Calculated properties

| formula | space group | system | theory | result | experiment |
|---|---|---|---|---|---|
| RbAlSe2 | R-3m | - | DFT-r2SCAN | ρ 4.462 g/cm3; average nearest-neighbor distance 2.804 angstrom; lattice parameter a 3.844 angstrom; c 23.60 angstrom; mean distance between the rubidium site and the 6 closest atoms 3.386 angstrom | - |
| Ni2La2O3N | Fmmm | - | DFT-r2SCAN | ρ 7.240 g/cm3; average nearest-neighbor distance 2.102 angstrom; lattice parameter a 6.860 angstrom; unit-cell parameter b 7.797 angstrom; c 7.841 angstrom; mean bond length at the O site for 2-fold coordination 1.973 angstrom | - |
| PbHgK2O4 | P2/m | - | DFT-HSE06 | ρ 7.200 g/cm3; average nearest-neighbor distance 2.341 angstrom; lattice parameter a 6.109 angstrom; unit-cell parameter b 3.407 angstrom; c 6.475 angstrom; cell angle beta (conventional cell) 109.8 degrees | - |
| GeTe | Cmcm | - | DFT-PBEsol | ρ 6.431 g/cm3; average nearest-neighbor distance 2.842 angstrom; lattice parameter a 5.901 angstrom; unit-cell parameter b 5.931 angstrom; c 5.908 angstrom; mean distance between the germanium site and the 4 closest atoms 2.927 angstrom | GeTe (R3m): density 6.14 g/cm³ |
| HgCdPb4S4Se2 | P1 | - | DFT-r2SCAN | ρ 7.251 g/cm3; average nearest-neighbor distance 2.660 angstrom; lattice parameter a 6.162 angstrom; unit-cell parameter b 6.189 angstrom; c 9.091 angstrom; mean bond length at the Cd site for 4-fold coordination 2.626 angstrom | - |
| Sr2Sb5As | Cm | - | DFT-r2SCAN | ρ 5.426 g/cm3; average nearest-neighbor distance 2.869 angstrom; lattice parameter a 12.76 angstrom; unit-cell parameter b 8.645 angstrom; c 5.185 angstrom; cell angle beta (conventional cell) 113.2 degrees | - |
| Hf4P | Pm-3m | - | DFT-r2SCAN | ρ 10.99 g/cm3; average nearest-neighbor distance 2.614 angstrom; lattice parameter a 4.828 angstrom; mean distance between the phosphorus site and the 6 closest atoms 2.414 angstrom | - |
| PbSnF2Br2 | Pm | - | rVV10 | ρ 5.455 g/cm3; average nearest-neighbor distance 2.541 angstrom; mean bond length at the Sn site for 3-fold coordination 2.331 angstrom; mean bond length at the Pb site for 3-fold coordination 2.474 angstrom | - |
| CsLuO2 | P63/mmc | - | DFT-r2SCAN | ρ 7.996 g/cm3; average nearest-neighbor distance 2.474 angstrom; lattice parameter a 3.462 angstrom; c 13.60 angstrom; mean distance between the oxygen site and the 3 closest atoms 2.283 angstrom | CsLuO2 (phase not stated): density 7.8 g/cm³ |
| Ga4NAs3 | Pmm2 | - | DFT-r2SCAN | ρ 5.537 g/cm3; average nearest-neighbor distance 2.210 angstrom; lattice parameter a 3.810 angstrom; unit-cell parameter b 7.683 angstrom; c 5.304 angstrom; mean distance between the arsenic site and the 4 closest atoms 2.428 angstrom | - |
| AlRh2Ti | P4/mmm | - | DFT-r2SCAN | ρ 8.263 g/cm3; average nearest-neighbor distance 2.636 angstrom; lattice parameter a 3.098 angstrom; c 5.875 angstrom; mean distance between the aluminum site and the 14 closest atoms 2.810 angstrom | - |
| SnHgCu2S2Te2 | C2 | - | DFT-r2SCAN | ρ 6.231 g/cm3; average nearest-neighbor distance 2.436 angstrom; lattice parameter a 12.99 angstrom; unit-cell parameter b 5.903 angstrom; c 5.923 angstrom; cell angle beta (conventional cell) 116.0 degrees | - |
| 2H-Au | - | under uniaxial strain of -0.5% in the [11-20] direction | DFT-r2SCAN | ρ 18.65 g/cm3; average nearest-neighbor distance 2.871 angstrom; distance from gold to the closest atom in its first coordination shell 2.871 angstrom; d_max from Au to its first coordination shell 2.953 angstrom | unstrained Au (Fm-3m): density 19.3 g/cm³ (pure) |
| LaIn3 | I4/mmm | - | DFT-r2SCAN | ρ 7.227 g/cm3; average nearest-neighbor distance 3.311 angstrom; lattice parameter a 4.683 angstrom; c 10.13 angstrom; mean distance between the lanthanum site and the 12 closest atoms 3.403 angstrom | - |
| Mo6V4TiZr | C2/m | - | DFT-r2SCAN | ρ 8.358 g/cm3; average nearest-neighbor distance 2.608 angstrom; lattice parameter a 9.022 angstrom; unit-cell parameter b 6.218 angstrom; c 6.888 angstrom; cell angle beta (conventional cell) 109.2 degrees | - |
| Ni2RhNb | P4/mmm | - | DFT-r2SCAN | ρ 10.07 g/cm3; average nearest-neighbor distance 2.613 angstrom; lattice parameter a 3.696 angstrom; c 3.780 angstrom; mean distance between the nickel site and the 12 closest atoms 2.633 angstrom | - |
| HgBe7S5Se3 | P3m1 | - | DFT-r2SCAN | ρ 4.115 g/cm3; average nearest-neighbor distance 2.161 angstrom; lattice parameter a 3.587 angstrom; c 23.93 angstrom; mean distance between the mercury site and the 4 closest atoms 2.497 angstrom | - |
| TiBaS3 | P4mm | - | DFT-r2SCAN | ρ 4.126 g/cm3; average nearest-neighbor distance 2.539 angstrom; lattice parameter a 4.799 angstrom; c 4.916 angstrom; average S-site bond length (first coordination sphere) 2.380 angstrom | - |
| Ba3CaFeRuO9 | P3m1 | - | DFT-r2SCAN | ρ 6.134 g/cm3; average nearest-neighbor distance 2.096 angstrom; lattice parameter a 5.752 angstrom; c 7.115 angstrom; mean bond length at the Ru site for 6-fold coordination 1.975 angstrom; mean bond length at the Fe site for 6-fold coordination 1.894 angstrom | - |
| ZnCu2Ni | P4/mmm | - | DFT-r2SCAN | ρ 9.064 g/cm3; average nearest-neighbor distance 2.507 angstrom; lattice parameter a 3.545 angstrom; c 3.662 angstrom; mean distance between the zinc site and the 12 closest atoms 2.534 angstrom | a = 3.635, c = 3.635 Å (diffraction) |
| IrMo3Zr2 | R-3m | - | DFT-r2SCAN | ρ 10.32 g/cm3; average nearest-neighbor distance 2.774 angstrom; lattice parameter a 5.206 angstrom; c 13.62 angstrom; mean distance between the molybdenum site and the 6 closest atoms 2.643 angstrom | - |
| Mo6As5P | P-62m | - | DFT-r2SCAN | ρ 8.564 g/cm3; average nearest-neighbor distance 2.508 angstrom; lattice parameter a 5.770 angstrom; c 6.598 angstrom; mean bond length at the P site for 6-fold coordination 2.482 angstrom; mean bond length at the As site for 6-fold coordination 2.545 angstrom | - |
| GaAl3InCuO8 | R3m | - | DFT-r2SCAN | ρ 5.352 g/cm3; average nearest-neighbor distance 1.933 angstrom; lattice parameter a 5.803 angstrom; c 14.59 angstrom; mean bond length at the Al site for 6-fold coordination 1.924 angstrom; mean bond length at the Ga site for 6-fold coordination 1.998 angstrom | - |
| Mo2Ti | Fmmm | - | DFT-r2SCAN | ρ 8.387 g/cm3; average nearest-neighbor distance 2.688 angstrom; lattice parameter a 3.150 angstrom; unit-cell parameter b 4.559 angstrom; c 13.22 angstrom; mean distance between the titanium site and the 8 closest atoms 2.750 angstrom | - |
| In3AlSr2 | Cm | - | DFT-r2SCAN | ρ 5.289 g/cm3; average nearest-neighbor distance 3.042 angstrom; lattice parameter a 11.67 angstrom; unit-cell parameter b 5.012 angstrom; c 8.125 angstrom; cell angle beta (conventional cell) 133.8 degrees | - |
| Ru2ZrHfP2 | P-4m2 | - | DFT-r2SCAN | ρ 8.422 g/cm3; average nearest-neighbor distance 2.574 angstrom; lattice parameter a 4.206 angstrom; c 5.950 angstrom; mean distance between the phosphorus site and the 4 closest atoms 2.576 angstrom | - |
| GaPd2La2As | P-6m2 | - | DFT-r2SCAN | ρ 7.652 g/cm3; average nearest-neighbor distance 2.766 angstrom; lattice parameter a 4.391 angstrom; c 8.258 angstrom; mean distance between the gallium site and the 3 closest atoms 2.535 angstrom | - |
| Sc3Ru2Ir | P4/mmm | - | DFT-r2SCAN | ρ 8.970 g/cm3; average nearest-neighbor distance 2.760 angstrom; lattice parameter a 3.194 angstrom; c 9.603 angstrom; mean distance between the iridium site and the 14 closest atoms 2.964 angstrom | - |
| TaAlO4 | Cmmm | - | DFT-r2SCAN | ρ 7.294 g/cm3; average nearest-neighbor distance 1.940 angstrom; lattice parameter a 6.380 angstrom; unit-cell parameter b 6.496 angstrom; c 2.987 angstrom; mean distance between the aluminum site and the 6 closest atoms 1.934 angstrom | TaAlO4 (alumotantite, Pbcn): density 7.47 g/cm³ |
| MnLiBr4 | I-4 | - | DFT-PBEsol | ρ 3.573 g/cm3; average nearest-neighbor distance 2.382 angstrom; lattice parameter a 6.682 angstrom; c 7.942 angstrom; mean distance between the manganese site and the 4 closest atoms 2.347 angstrom | - |
| NbS | P-6m2 | - | DFT-PBEsol | ρ 6.839 g/cm3; average nearest-neighbor distance 2.501 angstrom; lattice parameter a 3.265 angstrom; c 3.287 angstrom; mean distance between the sulfur site and the 6 closest atoms 2.501 angstrom | a = 3.32, c = 3.23 Å (WC type, S-poor, in equilibrium with Nb, X-ray powder diffraction) |
| Sn3ZrO8 | I-42m | - | DFT-r2SCAN | ρ 6.959 g/cm3; average nearest-neighbor distance 2.013 angstrom; lattice parameter a 5.048 angstrom; c 10.77 angstrom; mean bond length at the Zr site for 4-fold coordination 2.094 angstrom; mean bond length at the Sn site for 4-fold coordination 2.014 angstrom | - |